Calculated properties

Q: What does DFT-PBEsol give for SrPbSn2O6 [P4/mmm, tetragonal]?
A: The volume is 13 Å³/atom.

Task: estimate the DFT-PBEsol result for EuMg2Bi2 [P-3m1, trigonal] (+1.6% biaxial strain in the (0001) plane).
Answer: lattice constant a 4.842 Å, lattice constant c 7.547 Å, density 6.703 g/cm³, mean distance to the nearest neighbour 3.027 Å, shortest distance from Bi to its first shell of neighbours 2.950 Å and longest distance from Bi to its first shell of neighbours 3.336 Å
As measured, unstrained EuMg2Bi2 (P-3m1) has a = 4.77, c = 7.846 Å (single crystal, single-crystal X-ray diffraction at 200 K).